Compound  Symmetry  Case  Method  Remark  Result  observed
Be3ZnSeTe3  R3m, No. 160  -  SCAN+rVV10  doubtful: it includes the strain energy of another functional's geometry  energy of formation -0.49 eV/atom  -
GaAl2As2Sb  I-4m2, No. 119  -  RS-DDH  -  theoretical band gap 1.48 eV  -
BeS (beryllium sulfide)  P-3m1, No. 164  (0001) in-plane biaxial strain of -1%  rVV10  -  lowest optical phonon at the zone centre (negative if imaginary) 160.5 cm⁻¹  -
CdInGaSe2Te2  C2  -  r²SCAN+D3(BJ)  -  mean electron mass 0.16 m_e  -
Ga4NP2Bi  R3m, No. 160  -  DFT (PBEsol)  -  volume 20.2 Å³/atom  -
KNaZnTe2 (potassium sodium zinc telluride)  I-4m2, No. 119  -  DFT (PBEsol)  -  bulk modulus 21 GPa  -
HfVPtS6 (hafnium vanadium platinum sulfide)  P3m1, No. 156  at the lattice parameters of HfNbPtS6  hybrid DFT (HSE06)  -  largest spin moment on one atom 1.165 μB  -
MgLaPdAg intermetallic  R3m, No. 160  -  DFT (PBEsol)  without LO-TO splitting  top optical phonon 266 cm-1  -
ramsdellite titanium dioxide  Pnma, No. 62  at the lattice parameters of ZrO2  HISS+SOC  -  theoretical smallest direct gap 5.276 eV  unstrained TiO2 (anatase, I41/amd): smallest direct gap = 3.5 eV
CsAsN2  Fd-3m  -  PET-OMat-S (machine-learned potential)  -  longitudinal speed of sound in a polycrystal 5.502 km/s; transverse speed of sound in a polycrystal 3.277 km/s; elastic Debye temperature 413.0 K  -
Cs2RbSbF6  R3, No. 146  -  hybrid DFT (HSE06)  doubtful: it includes the strain energy of another functional's geometry  energy of mixing from Rb3SbF6 and Cs3SbF6 in the R3 structure -2.868 meV/atom  -
Ba2LaSbO6  C2/m, No. 12  -  DFT (PBEsol)  -  static permittivity 22.9  Ba2LaSbO6 (R-3): static permittivity = 15.8 (polycrystal, resonant modes of a filled microwave cavity)
TiIn intermetallic  P21/m, No. 11  -  DFT (r2SCAN)  -  density 7.064 g/cm³; mean distance to the nearest neighbour 2.899 Å; lattice constant a 3.021 Å; lattice constant b 4.894 Å; lattice constant c 5.172 Å; β of the conventional cell 90.00 °  -
ScHfN2 (scandium hafnium nitride)  P63/mmc, No. 194  -  DFT (PBEsol)  -  bulk modulus 236 GPa  -
BaSrTe2 (barium strontium telluride)  P4/mmm, No. 123  -  DFT (LDA)  -  theoretical band gap 1.53 eV  -
Sb2AlAs3  P-3m1, No. 164  -  DFT (LDA)  -  volume 21.9 Å³/atom  -
BeZnCd2SeTe3  Amm2, No. 38  -  DFT (PBEsol)  -  theoretical band gap 0.72 eV  -
AlGaF6 (aluminum gallium fluoride)  R-3, No. 148  -  WC  without LO-TO splitting  top optical phonon 656 cm-1  -
Si7C  Pmm2, No. 25  uniaxial strain ε = +2.4% along [010]  B1WC  -  uniaxial stress, positive in tension 4.300 GPa  -
RbAuF4 (rubidium tetrafluoroaurate)  Immm, No. 71  -  BEEF-vdW  -  theoretical band gap 2.31 eV  -
ZrHfS3Te  P3m1, No. 156  (0001) in-plane biaxial strain of +1%  OFR2  -  density of states within about 0.2 eV of the Fermi level 0.218 states/eV per atom  -
AgAl4 intermetallic  R-3m, No. 166  uniaxial strain ε = -1% along [11-20]  EAM (force field)  without LO-TO splitting  top optical phonon 289 cm-1  -
Cs3Ag3As2 (cesium silver arsenide)  R-3m, No. 166  -  DD-RSH-CAM  -  theoretical smallest direct gap 2.399 eV  -
BaAl2TiO6  R-3  -  DFT (PBEsol)  -  bulk modulus 117 GPa  -
ZrSiTe (zirconium silicon telluride)  P4/nmm, No. 129  -  r²SCAN+rVV10  -  density of states within about 0.4 eV of the Fermi level 0.212 states/eV per atom  -
wurtzite indium arsenide  P63mc, No. 186  (0001) in-plane biaxial strain of -3%  r²SCAN+D4  -  energy relative to the unstrained cell 21.56 meV/atom; mean in-plane stress, positive in tension -4.235 GPa  -
MoRh intermetallic  P4/mmm, No. 123  -  hybrid DFT (HSE06)  -  density of states within about 0.2 eV of the Fermi level 0.395 states/eV per atom; mean Fermi velocity 9.134 10⁵ m/s  -
SnSi2 (tin silicide)  C2/m, No. 12  -  AFQMC  -  cohesive energy 4.240 eV/atom  -
Sb4Se4Br3Cl  Cm  -  HISS  -  theoretical smallest direct gap 1.544 eV  -
Ag2Ru5 intermetallic  I4/mmm, No. 139  -  DFT (r2SCAN)  -  volume 14.6 Å³/atom  -
Ga2TaNbO8 (gallium tantalum niobium oxide)  P2, No. 3  -  DFT (r2SCAN)  -  mean distance from the Ga site to its 6 nearest neighbours 1.989 Å  -
Ba9TeSe2  C2/m, No. 12  -  DFT (PBEsol)  -  energy of formation -0.88 eV/atom  -